First-principles data

Pd4Ta [#87]; PBEsol; volume 14.9 Å³/atom
AuCl3 [P21/c]; LDA; volume 23.6 Å³/atom; vs observed: volume = 26.81 Å³/atom (diffraction)
Ru3CoNiGa5 [P4mm], at 8 GPa; PBEsol; volume 12.3 Å³/atom
Ag3SH2 [Immm]; vdW-DF-cx (remark: doubtful: it relaxed to a cell whose proportions differ from the given one's by over 8%); volume 13.5 Å³/atom
Co4SSe2Te [#21]; PBEsol; volume 16.4 Å³/atom
Hf2Pd12ScTi [#139], -1% axial strain in the [100] direction; SevenNet-0 (machine-learned potential); volume 15.9 Å³/atom
AlO3Sb [#8]; HSE06; volume 12.0 Å³/atom
CdSSbTl [#160]; PBEsol; volume 30.8 Å³/atom
CO2 [#136], under 0.5 GPa; PBEsol+D3(BJ); volume 13.2 Å³/atom; vs observed: CO2 (Pa-3) at ambient pressure: volume = 14.82 Å³/atom (150 K, diffraction)
TiFeRhGe [F-43m]; mBEEF; volume 13.1 Å³/atom
Ag2BaInSe4 [#121]; r2SCAN+SOC; volume 27.4 Å³/atom
PbSi8C [R3m]; r2SCAN+SOC; volume 19.7 Å³/atom
AlB2-type B2Nb, under biaxial strain of +3.6% in the (10-10) plane; LDA; volume 9.5 Å³/atom
AlIn4NSb4 [#160]; PET-OMat-S (machine-learned potential); volume 31.2 Å³/atom
AgAu3 [#25]; EAM (force field); volume 16.9 Å³/atom
STeY [#8]; PBEsol; volume 27.5 Å³/atom
C3H6NSb [C2/c], at 3 GPa; r2SCAN+D3(BJ); volume 9.9 Å³/atom; vs observed: C3H6NSb (C2/c) at ambient pressure: volume = 12.48 Å³/atom (173 K, diffraction)
TlBiSTe [R3m]; optPBE-vdW; volume 32.4 Å³/atom
GeRh8 [#139], under biaxial strain of +3% in the (110) plane; r2SCAN; volume 14.0 Å³/atom
At2ClLa [#160], under biaxial strain of +2% in the (0001) plane; rev-vdW-DF2; volume 39.8 Å³/atom
AuCu [#221]; r2SCAN-L; volume 14.9 Å³/atom; vs observed: AuCu (P4/mmm): volume = 14.39 Å³/atom (diffraction)
Pb6CdSe7 [I4/mmm]; GFN1-xTB (tight binding); volume 26.0 Å³/atom
CCa2Fe2Ge2 [#12]; PET-OMat-S (machine-learned potential); volume 16.9 Å³/atom
ScTiPbN [P-3m1], P-3m1 order with 17% unlike pairs; MACE-MPA-0 (machine-learned potential); volume 16.6 Å³/atom
CuLaPd [#189]; PET-OMat-S (machine-learned potential); volume 21.1 Å³/atom
Br5ClRb2Zr [#107]; r2SCAN; volume 33.9 Å³/atom
Sr3Sc2O7 [I4/mmm], +0.75% biaxial strain in the (001) plane; MACE-MPA-0 (machine-learned potential); volume 15.0 Å³/atom
FeIrNi6 [#123]; HSE06 (remark: doubtful); volume 11.6 Å³/atom
CoGeNiSi3 [#160]; HSE12+SOC; volume 12.9 Å³/atom
Zr4PSe5 [C2/m], +1.6% biaxial strain in the (001) plane; r2SCAN; volume 23.7 Å³/atom
O1-NiO2 [P-3m1], +0.8% uniaxial strain along [1-100]; optB88-vdW (remark: doubtful: it relaxed to a cell whose proportions differ from the given one's by over 8%); volume 10.0 Å³/atom
CaFeP2Ru [#119]; WC; volume 15.0 Å³/atom